Formula, Symmetry, Case, experiment, Method, Calculated band gap [eV]
SnSiO4, #113, "(001) plane strained biaxially by +1.5%, remaining dimensions unchanged", -, DFT (PBE), 1.51
ThCr2Si2-type SrPd2Sb2, #139, "(001) plane strained biaxially by +1.5%, remaining dimensions unchanged", "unstrained SrPd2Sb2 (I4/mmm): band gap = 0 eV (a metal, no gap)", r2SCAN meta-GGA, 0.00
Ba2Si3Ge, C2, -, -, DFT (PBE), 0.00
Ba2TiSnO6, #38, -, -, DFT (PBE), 1.94
AlBN2, Pmmn, at 1.5 GPa, -, DFT-LDA, 3.25
Ga2ScAlO6, #146, "12% unlike-species pairs, R3 ordering", -, r2SCANh, 5.52
Hf2TiN3, #164, ε_biax = -3% in the (0001) plane, -, WC, 0.00
SrMgPt6O8, Pm-3, on the lattice of CaMgPt6O8, -, DFT-LDA, 0.00